Calculated properties

tetragonal Mg$_{3}$CaSr$_{2}$ (space group No. 123)
functional: DFT-r2SCAN
volume per atom: 35.1 Å^3/atom

rhombohedral BiBa$_{2}$SbO$_{6}$
functional: DFT-r2SCAN
volume per atom: 15.7 Å^3/atom
observed: volume 15.66 Å³/atom (diffraction)

orthorhombic TiTaHf$_{2}$O$_{8}$ (space group No. 21)
functional: DFT-HSE06
volume per atom: 13.3 Å^3/atom

orthorhombic Al$_{6}$Pt$_{2}$CaSr (space group No. 38)
functional: BLYP
volume per atom: 21.6 Å^3/atom

tetragonal Al$_{3}$ZnCo$_{2}$ (space group No. 123)
functional: DFT-PBEsol
volume per atom: 12.4 Å^3/atom

Y3Pt (space group Pnma)
functional: MACE-MPA-0 (machine-learned potential)
volume per atom: 28.0 Å^3/atom

monoclinic Sn$_{2}$PbK$_{2}$Se$_{4}$ (space group No. 12)
functional: MACE-MPA-0+D3(BJ) (machine-learned potential)
volume per atom: 30.1 Å^3/atom

monoclinic VRbCl$_{6}$ (space group No. 12)
functional: DFT-r2SCAN
volume per atom: 29.1 Å^3/atom

tetragonal Ga$_{4}$Ge$_{2}$SeS (space group No. 82)
functional: SevenNet-0 (machine-learned potential)
volume per atom: 23.7 Å^3/atom

tetragonal Al$_{2}$S$_{2}$Se (space group No. 109)
functional: mBEEF
volume per atom: 24.8 Å^3/atom

rhombohedral In$_{2}$Ti$_{2}$P (space group No. 166)
functional: DFT-PBEsol
volume per atom: 19.5 Å^3/atom

Ti7Fe6 (space group R-3m)
functional: DFT-PBEsol
volume per atom: 13.2 Å^3/atom